Task: estimate the r²SCAN+rVV10 result for ZnO, layered hexagonal, buckling suppressed by constraint, cation-site dopants Na (4.17%) and Sc (4.17%) (stress-free, one quasi-random Zn44Na2Sc2O48 cell) (remark: not checked against measurements).
Answer: lattice constant a 3.436 Å and lattice constant c 4.443 Å

Task: estimate the HSE06 hybrid DFT result for Al-doped polar orthorhombic ZrO₂ (Pca2₁) with Al on 6.25% of cation sites, compensating vacancies on 1.56% of O sites, and the dopants filling adjacent cation planes normal to b in turn (stress-free, Zr30Al2O63 cell) (remark: not checked against measurements).
Answer: lattice constant a 5.274 Å, lattice constant b 5.043 Å and lattice constant c 5.083 Å

Q: What does DFT (PBEsol) give for layered hexagonal (held flat) Al0.83Sc0.17N with Y on 16.7% of the cation sites (stress-free, one quasi-random Al32Sc8Y8N48 cell) (remark: not checked against measurements)?
A: The lattice constant a is 3.479 Å and the lattice constant c is 4.399 Å.

Task: estimate the r2SCAN meta-GGA result for layered hexagonal (held flat) Al0.67Sc0.33N with B on 12.5% of the cation sites (stress-free, one quasi-random Al26Sc16B6N48 cell) (remark: not checked against measurements).
Answer: lattice constant a 3.364 Å and lattice constant c 4.485 Å

Task: estimate the DFT (PBEsol) result for HfO₂ (polar orthorhombic Pca2₁) doped with B on 12.5% of the cation sublattice and charge-balanced by vacancies on 3.12% of O sites (stress-free, one quasi-random Hf28B4O62 cell) (remark: not checked against measurements).
Answer: lattice constant a 5.212 Å, lattice constant b 5.081 Å and lattice constant c 4.992 Å

Q: What does DFT-LDA give for rutile TiO2 with 1 B for Ti and 1 interstitial H in 8 formula units (lowest arrangement found, stress-free, space group P1, the ideal rutile cell's axes a ≤ b) (remark: not checked against measurements)?
A: The lattice constant a is 4.540 Å, the lattice constant b is 4.641 Å, the lattice constant c is 2.882 Å, the volume per formula unit is 30.36 Å³ and the largest deviation of a cell angle from 90° is 0.4 degrees.

Q: What does r2SCAN meta-GGA give for intermetallic Lu₂Pt [Pnma] (axes b < a < c)?
A: The lattice constant a is 6.956 Å, the lattice constant b is 4.657 Å and the lattice constant c is 8.558 Å.

In experiments on ZrRhSn (P-62m), a = 7.338, c = 3.61 Å (Fe2P type).
Task: estimate the r2SCAN meta-GGA result for intermetallic ZrRhSn [P6̄2m].
Answer: lattice constant a 7.336 Å and lattice constant c 3.674 Å

Q: What does DFT (PBEsol) give for wz-AlN:Zn,Si with 8.33% Zn and 8.33% Si as percentages of all cation sites ((0001) film at +2% biaxial strain, one quasi-random Al40Zn4Si4N48 cell) (remark: not checked against measurements)?
A: The lattice constant a is 3.171 Å and the lattice constant c is 4.933 Å.

Task: estimate the r2SCAN meta-GGA result for Gd-doped layered hexagonal GaN (50% of cation sites, layers held flat) (stress-free, one quasi-random Ga24Gd24N48 cell) (remark: not checked against measurements).
Answer: lattice constant a 3.696 Å and lattice constant c 4.984 Å

Q: What does r2SCAN meta-GGA give for wurtzite-structure GaN with 33.3% of its cation sites occupied by La ((0001) film at +3% biaxial strain, one quasi-random Ga32La16N48 cell) (remark: not checked against measurements)?
A: The lattice constant a is 3.548 Å and the lattice constant c is 5.368 Å.

Task: estimate the DFT-LDA result for HfO₂ (polar orthorhombic Pca2₁) doped with Cr on 18.8% of the cation sublattice and charge-balanced by vacancies on 4.69% of O sites (stress-free, one quasi-random Hf26Cr6O61 cell) (remark: not checked against measurements).
Answer: lattice constant a 5.112 Å, lattice constant b 4.959 Å and lattice constant c 4.975 Å

Q: What does r2SCAN meta-GGA give for Nd-doped layered hexagonal GaN (8.33% of cation sites, layers held flat) (stress-free, one quasi-random Ga44Nd4N48 cell) (remark: not checked against measurements)?
A: The lattice constant a is 3.372 Å and the lattice constant c is 4.834 Å.

Task: estimate the DFT-LDA result for hexagonal wurtzite GaN with a cation-site Zn fraction of 4.17% and an anion-site O fraction of 4.17% (stress-free, one quasi-random Ga46Zn2N46O2 cell) (remark: not checked against measurements).
Answer: lattice constant a 3.155 Å and lattice constant c 5.143 Å

Q: What does DFT (PBEsol) give for wz-ZnO:Li,Ga with 4.17% Li and 4.17% Ga as percentages of all cation sites (stress-free, one quasi-random Zn44Li2Ga2O48 cell) (remark: not checked against measurements)?
A: The lattice constant a is 3.224 Å and the lattice constant c is 5.199 Å.

Q: What does r²SCAN+rVV10 give for wurtzite-structure AlN with 33.3% of its cation sites occupied by Y ((0001) film at +1% biaxial strain, one quasi-random Al32Y16N48 cell) (remark: not checked against measurements)?
A: The lattice constant a is 3.379 Å and the lattice constant c is 5.114 Å.

Q: What does r2SCAN meta-GGA give for Hf₀.₅Zr₀.₅O₂ (polar orthorhombic Pca2₁) doped with Gd on 6.25% of the cation sublattice and charge-balanced by vacancies on 1.56% of O sites ((001) film at -1% biaxial strain, one quasi-random Hf15Zr15Gd2O63 cell) (remark: not checked against measurements)?
A: The lattice constant a is 5.231 Å, the lattice constant b is 5.020 Å and the lattice constant c is 5.143 Å.

Q: What does r²SCAN+rVV10 give for oxygen-deficient Al-doped rutile TiO₂ (2 Ti-site Al and 1 O vacancy in 16 f.u.) (lowest arrangement found, (001) film at +2% biaxial strain, space group Cm, the ideal rutile cell's axes a ≤ b) (remark: not checked against measurements; the rutile cell can't hold a distortion that may lower it)?
A: The lattice constant a is 4.660 Å, the lattice constant b is 4.660 Å, the lattice constant c is 2.908 Å, the volume per formula unit is 31.57 Å³ and the largest deviation of a cell angle from 90° is 1.1 degrees.

As measured, WAlB (Cmcm) has a = 3.202, b = 13.906, c = 3.102 Å (single crystal, 293 K, single-crystal diffraction, on the paper's own axes).
Task: estimate the RPBE result for tungsten aluminum boride MAB phase.
Answer: lattice constant a 3.2387 Å, lattice constant b 14.0601 Å and lattice constant c 3.1352 Å

Task: estimate the r2SCAN meta-GGA result for wurtzite-structure GaN with 8.33% of its cation sites occupied by Sc ((0001) film at -3% biaxial strain, one quasi-random Ga44Sc4N48 cell) (remark: not checked against measurements).
Answer: lattice constant a 3.116 Å and lattice constant c 5.292 Å

Task: estimate the r²SCAN+rVV10 result for Hf₀.₅Zr₀.₅O₂ (polar orthorhombic Pca2₁) doped with Yb on 6.25% of the cation sublattice and charge-balanced by vacancies on 1.56% of O sites (stress-free, one quasi-random Hf15Zr15Yb2O63 cell) (remark: not checked against measurements).
Answer: lattice constant a 5.257 Å, lattice constant b 5.051 Å and lattice constant c 5.087 Å

Q: What does DFT (PBEsol) give for polar orthorhombic HfO₂ with Ti substituting for 12.5% of the cations ((001) film at +2% biaxial strain, one quasi-random Hf28Ti4O64 cell) (remark: not checked against measurements)?
A: The lattice constant a is 5.312 Å, the lattice constant b is 5.077 Å and the lattice constant c is 4.973 Å.

When LaTe (Fm-3m) is measured, a = 6.409 Å (diffraction).
Q: What does DFT (PBEsol) give for rock-salt LaTe [Fm-3m] (remark: without dispersion, so weakly bound layers or chains may lie too far apart)?
A: The lattice constant a is 6.392 Å.

Q: What does r²SCAN+rVV10 give for a periodic (001) heterostructure of alternating B1-phase MgO and BeO layers (3 and 1 cation planes in turn, stress-free, space group P21, pseudocubic axes a ≤ b) (remark: not checked against measurements; functionals give different space groups)?
A: The lattice constant a is 4.198 Å, the lattice constant b is 4.210 Å, the lattice constant c is 4.053 Å, the volume per formula unit is 17.91 Å³ and the largest deviation of a cell angle from 90° is 1.0 degrees.